DFT results

FeAl₅ [P6̄2m, #189], no spin / DFT (PBEsol) / average volume per atom: 14 Å3/atom
Ca3PbSe4 [P4/mmm] / DFT (r2SCAN) / average volume per atom: 27 Å3/atom
InGa₄AlP₆ [Pmm2, #25], +1% uniaxial strain along [001] / PET-MAD-S 1.6 (machine-learned potential) / average volume per atom: 21 Å3/atom
fcc Ar [Fm3̄m, #225] / PET-OMAD-S+D3(BJ) (machine-learned potential) / average volume per atom: 39 Å3/atom
Pb2Mg2SSe3 [P4mm], +3% biaxial strain in the (110) plane / PET-OMat-S (machine-learned potential) / average volume per atom: 27 Å3/atom
TiCrIrZn [F4̄3m, #216], -3% uniaxial strain along [001] / PET-OMat-S (machine-learned potential) / average volume per atom: 14 Å3/atom
Ta₄MoSSe₉ [R3m, #160], +1.2% biaxial strain in the (0001) plane / rVV10 / average volume per atom: 23 Å3/atom
PbSn₂Se₃ [Immm, #71] / DFT (PBEsol) / average volume per atom: 27 Å3/atom
HfTaSi3C5 [Cm] / DFT (PBEsol) / average volume per atom: 12 Å3/atom
Sr₂HgSn [Fm3̄m, #225] / DFT (r2SCAN) / average volume per atom: 33 Å3/atom
C14H24Pb2 [C2/m] / HSE06+D3 / average volume per atom: 11 Å3/atom
ordered In₀.₂₅Ga₀.₇₅Ni [R3̄m, #166] / PET-OMat-S (machine-learned potential) / average volume per atom: 13 Å3/atom
Ti₃Ru₂Ir [I4/mmm, #139], -1.2% biaxial strain in the (001) plane / DFT (PBEsol) / average volume per atom: 14 Å3/atom
GaAl2BP4 [Imm2] / PET-OMat-S (machine-learned potential) / average volume per atom: 19 Å3/atom
Fe₄Co₃ [I4/mmm, #139] / MEAM (force field) / average volume per atom: 12 Å3/atom
SrCuNiP₂ [C2, #5] / PET-OMat-S (machine-learned potential) / average volume per atom: 16 Å3/atom
YGe₃ [Cmcm, #63], at 6 GPa / r²SCAN+D3(BJ)-ATM / average volume per atom: 19 Å3/atom
La₃YAu₄Ge₄ [C2/m, #12] / BEEF-vdW / average volume per atom: 24 Å3/atom
LaCe₅IrSe₂ [Amm2, #38] / DFT (r2SCAN) / average volume per atom: 25 Å3/atom
PbGe₃Te₄ [R3m, #160], at 3 GPa / PET-OMat-S (machine-learned potential) / average volume per atom: 29 Å3/atom
PbZn₅S₄Se₂ [P3m1, #156] / BEEF-vdW / average volume per atom: 24 Å3/atom
Ti₃GaN₂ [P6₃/mmc, #194], at 7.5 GPa / hybrid DFT (HSE06) / average volume per atom: 11 Å3/atom
SrCoSb [P6₃/mmc, #194] / hybrid DFT (HSE06) (remark: doubtful: the run may have ended in a false, metastable or unconverged electronic or spin state) / average volume per atom: 25 Å3/atom
Cu₂ZnSnS₄ [Fmm2, #42] / DFT (r2SCAN) / average volume per atom: 20 Å3/atom; vs experimental value: Cu2ZnSnS4 (I-4): volume = 20.02 Å³/atom (293 K, diffraction)
Li₅NBr₂ [Immm, #71] / LAK / average volume per atom: 17 Å3/atom
V₂GaB [P6₃/mmc, #194] / r²SCAN+rVV10 / average volume per atom: 12 Å3/atom
V₂Cr₂C₃ [C2/m, #12], +1.5% biaxial strain in the (001) plane / DFT (PBEsol) / average volume per atom: 10 Å3/atom
Hf₂SnS₅Se [P3m1, #156] / r²SCAN+D3(BJ) / average volume per atom: 23 Å3/atom
Ti2NbSiGe5 [C2], at 4 GPa / HSE03 / average volume per atom: 15 Å3/atom
Sc₂Ni₆B [Fm3̄m, #225] / hybrid DFT (HSE06) / average volume per atom: 12 Å3/atom
Pd₅Ag₂Bi [I4/mmm, #139] / DFT (r2SCAN) / average volume per atom: 17 Å3/atom
Zr₈Nb [I4/mmm, #139] / DFT (r2SCAN) / average volume per atom: 22 Å3/atom